Simulation summary

At the GGA-PBEsol level, In2AlGaP2Sb2 (space group Cm, no. 8) shows a volume of 27 Å³/atom.
According to WC, HgSbAs (space group R3m, no. 160) has a density of states within about 0.4 eV of the Fermi energy of 0.311 states/eV per atom.
According to MACE-MPA-0 (machine-learned potential), Li2GeSe3 (space group Cc, no. 9) has a heat of formation of -0.8 eV atom⁻¹.
At the GGA-PBEsol level, Zr2WTi3 (space group R-3m) shows a volume of 18 Å³/atom.
At the GGA-PBEsol level, Sr3SeTe2 (space group P-3m1, no. 164) shows a calculated electronic band gap of 1.5 eV.
According to r²SCAN, Sr3V2O8 (space group R-3m) (-1.2% biaxial strain in the (0001) plane) has a volume of 14 Å³/atom. Experimentally, unstrained Sr3V2O8 (R-3m) has a volume of 14.10 Å³/atom (diffraction).
According to GGA-PBEsol, rock-salt CaTe (under biaxial strain of +4.5% in the (110) plane, other dimensions fixed) has an E_strained − E_unstrained of 34.23 meV atom⁻¹ and an average in-plane stress (σxx + σyy)/2 (tensile > 0) of 3.553 GPa.
At the MACE-MPA-0 (machine-learned potential) level, YTiAl4 (space group F-43m, no. 216) shows a heat of formation of -0.4 eV atom⁻¹.
At the GGA-PBEsol level, LiCaP (space group P-62m, no. 189) shows an elastic stiffness constant C13 of 28.71 GPa, an elastic stiffness constant C33 of 127.3 GPa, an elastic stiffness constant C44 of 51.64 GPa, a Poisson's ratio νH in the Hill approximation of 0.179, a polycrystalline longitudinal sound velocity of 6.968 km s⁻¹ and a polycrystalline transverse sound velocity of 4.357 km s⁻¹.
According to TASK, Al2TeSeAt2 (space group P-1, no. 2) (remark: doubtful) has a me* of 0.42 m0.
According to HSE06, Hf6NiGe2 (space group P-62m, no. 189) has a bulk modulus K of 139 GPa.
According to GGA-PBEsol, SrAgIn (space group Imm2, no. 44) (remark: without LO-TO splitting) has a highest Γ-point phonon frequency of 139 cm-1.
At the HSE06+D3(BJ) level, γ-InSe (space group R3m) (+1.2% biaxial strain in the (0001) plane) shows a calculated electronic band gap of 0.9 eV. Experiment gives unstrained InSe (γ, R3m) a band gap of 1.25 eV (single crystal, 298 K, PL peak energy, exfoliated multilayer flake about 20 nm thick, photoluminescence).
At the r²SCAN level, ScZrNi2 (space group P4/mmm, no. 123) (lattice fixed to that of ScZrRu2) shows a mean nearest-neighbour distance of 2.763 Å and an average distance from the Ni site to its 8 nearest neighbors of 2.797 Å.
According to r2SCAN+rVV10, Au3Pd (space group P63/mmc, no. 194) (lattice fixed to that of Au3Cu) has a density of states within about 0.2 eV of the Fermi energy of 0.282 states/eV per atom.
According to GGA-PBEsol, SrCaSn2O6 (space group Imm2, no. 44) has a volume of 13 Å³/atom.